Calculations on AlB2N3 (C2/m, #12) (at 1 GPa) with r²SCAN+rVV10 yield a cell volume per atom of 10.0 Å^3/atom.
Calculations on ordered Ta0.4Nb0.6N (P-6m2, #187) (+2.4% isotropic strain within the (0001) plane) with PBEsol yield a cell volume per atom of 11.1 Å^3/atom.
With PBEsol, we obtain for ordered Ta0.5Nb0.5C (Cm, #8) (+0.5% [001] uniaxial strain) a cell volume per atom of 11.0 Å^3/atom.
With PBE, we obtain for HfSi3C2Ge2 (P3m1, #156) (at 8 GPa) a cell volume per atom of 14.2 Å^3/atom.
With GFN1-xTB (tight binding), we obtain for SnSi5 (P3m1, #156) a cell volume per atom of 23.4 Å^3/atom.
Calculations on CdZnMn4O8 (F222, #22) (+1.5% isotropic strain within the (001) plane) with MACE-MPA-0 (machine-learned potential) (remark: doubtful) yield a cell volume per atom of 12.2 Å^3/atom.
Calculations on ordered Sn0.5Ge0.5S (P4/mmm, #123) with MACE-MPA-0 (machine-learned potential) yield a cell volume per atom of 22.7 Å^3/atom.
Calculations on SnSSe (P21/m) with PBE+D3(BJ) yield a cell volume per atom of 24.1 Å^3/atom.
With PET-OMat-S (machine-learned potential), we obtain for CuVSSe (Pmm2, #25) (+0.5% isotropic strain within the (001) plane) a cell volume per atom of 20.5 Å^3/atom.
With RPBE, we obtain for Sn2GeSiO8 (C2, #5) (+3% [100] uniaxial strain) a cell volume per atom of 17.4 Å^3/atom.
Calculations on β-LiAg (Pm-3m, #221) (-1% [110] uniaxial strain) with PBEsol yield a cell volume per atom of 15.0 Å^3/atom. As measured, unstrained LiAg (Pm-3m) has a volume of 15.90 Å³/atom (diffraction).
Calculations on RbLiTa2O6 (R3m) with PBE yield a cell volume per atom of 13.2 Å^3/atom.
Calculations on IrHf2VO8 (Cmm2) with r2SCAN yield a cell volume per atom of 11.3 Å^3/atom.
With SevenNet-0 (machine-learned potential), we obtain for Co5Pd (R32, #155) (-1% [1-100] uniaxial strain) a cell volume per atom of 11.8 Å^3/atom.
Calculations on WGeSi (I4mm, #107) with PET-OMat-S (machine-learned potential) yield a cell volume per atom of 14.5 Å^3/atom.
With MACE-MPA-0 (machine-learned potential), we obtain for SnGe5 (P3m1, #156) (at 6 GPa) a cell volume per atom of 23.4 Å^3/atom.
Calculations on W2Ta3 (Fmmm, #69) with r2SCAN yield a cell volume per atom of 17.1 Å^3/atom.
Calculations on silver antimony diselenide (P3m1, #156) (at 6 GPa) with PBEsol yield a cell volume per atom of 25.7 Å^3/atom.
With PET-OMat-S (machine-learned potential), we obtain for PbRu2SnO6 (P4/mmm, #123) a cell volume per atom of 12.6 Å^3/atom.
Calculations on Ga2AlAs3 (I-4m2, #119) with PBE yield a cell volume per atom of 23.7 Å^3/atom.
With r2SCAN, we obtain for TiNbRu2 (P4/mmm, #123) (-0.75% [110] uniaxial strain) a cell volume per atom of 15.0 Å^3/atom.
Calculations on hexagonal Gd2O3 (P-3m1) (+0.5% biaxial strain in the (0001) plane) with SevenNet-l3i5 (machine-learned potential) yield a cell volume per atom of 14.6 Å^3/atom. When unstrained Gd2O3 (Ia-3) is measured, the volume is 15.70 Å³/atom (diffraction).
Calculations on HfNb2TiO8 (Pm) (at 8 GPa) with PBEsol yield a cell volume per atom of 11.2 Å^3/atom.
Calculations on 15R-zinc monosulfide (at 3 GPa) with Stillinger-Weber (force field) yield a cell volume per atom of 19.2 Å^3/atom. When ZnS (15-layer polytype, R3m) at ambient pressure is measured, the volume is 19.85 Å³/atom (diffraction).
Calculations on ordered Sn0.5Ge0.5O2 (Cmmm, #65) with revPBE yield a cell volume per atom of 11.6 Å^3/atom.
With PBEsol, we obtain for orthorhombic MgSiN2 (Pna21) (-1.2% biaxial strain in the (010) plane) a cell volume per atom of 10.5 Å^3/atom.
Calculations on Ge3SiO8 (Cmmm) with r²SCAN+rVV10 yield a cell volume per atom of 9.0 Å^3/atom.
Calculations on B2 caesium iodide (-2.4% isotropic strain within the (110) plane) with SCAN yield a cell volume per atom of 47.0 Å^3/atom. As measured, unstrained CsI (Pm-3m) has a volume of 47.62 Å³/atom (diffraction).
Calculations on CsCl-type ruthenium monoaluminide (+0.8% [001] uniaxial strain) with r²SCAN+rVV10 yield a cell volume per atom of 13.3 Å^3/atom. In the lab, unstrained RuAl (Pm-3m) shows a volume of 13.39 Å³/atom (diffraction).
Calculations on GaAl2AsSb2 (Imm2) with PBEsol yield a cell volume per atom of 26.9 Å^3/atom.
With rigid-ion Morse (force field), we obtain for BST 50/50 (Pm, #6) (+0.8% isotropic strain within the (100) plane) a cell volume per atom of 12.5 Å^3/atom.
Calculations on BaFe2PAs (I4mm, #107) (+1.5% isotropic strain within the (110) plane) with PET-MAD-S 1.6 (machine-learned potential) yield a cell volume per atom of 19.1 Å^3/atom.